DFT results

With PET-OMat-S (machine-learned potential), we obtain for Ti₂TaSiC₄ (space group P3m1, No. 156) a volume of 12.9 Å³/atom.

With GGA-PBEsol, we obtain for ZnK₄Sb₂ (space group R-3m, No. 166) a volume of 41.7 Å³/atom.

With GGA-PBEsol, we obtain for ZnAl₃Ru₆Ta₂ (space group I4mm, No. 107) a volume of 14.0 Å³/atom.

With GGA-PBEsol, we obtain for CuAuF₆ (space group R-3, No. 148) a volume of 14.1 Å³/atom.

With SOGGA11, we obtain for ZnHg₃Te₄ (space group Amm2, No. 38) a volume of 36.6 Å³/atom.

With HSEsol, we obtain for Al₄Ag (space group R-3m, No. 166) (+1% [11-20] uniaxial strain) a volume of 16.3 Å³/atom.

Calculations on SnTi₃O₈ (space group Immm, No. 71) with rigid-ion Morse (force field) yield a volume of 10.8 Å³/atom.

With PET-MAD-S 1.6+D3(BJ) (machine-learned potential), we obtain for TeBiI (space group P3m1, No. 156) a volume of 37.9 Å³/atom.

Calculations on In2Te (space group R-3m) with GGA-PBEsol yield a volume of 29.7 Å³/atom.

Calculations on lanthanum orthoniobate (space group I4₁/amd, No. 141) with PET-OMat-S (machine-learned potential) yield a volume of 16.9 Å³/atom. As measured, LaNbO4 (C2/c) has a volume of 13.95 Å³/atom (diffraction).

Calculations on AuMo (space group Pmmn, No. 59) with vdW-DF-cx yield a volume of 16.3 Å³/atom.

Calculations on Li2TeS3 (space group Cc) with PET-OMAD-S (machine-learned potential) yield a volume of 18.9 Å³/atom.

Calculations on CaAl2B2O7 (space group R32) (at 4 GPa) with r²SCAN yield a volume of 12.6 Å³/atom.

With r²SCAN+SOC, we obtain for HfIr2In (space group I4/mmm) a volume of 16.8 Å³/atom.

Calculations on MoSrF₆ (space group I4/m, No. 87) (-1% [110] uniaxial strain) with GGA-PBEsol yield a volume of 20.3 Å³/atom.

With HSE, we obtain for BiLaRb₂TeS₃ (space group Pm, No. 6) a volume of 32.5 Å³/atom.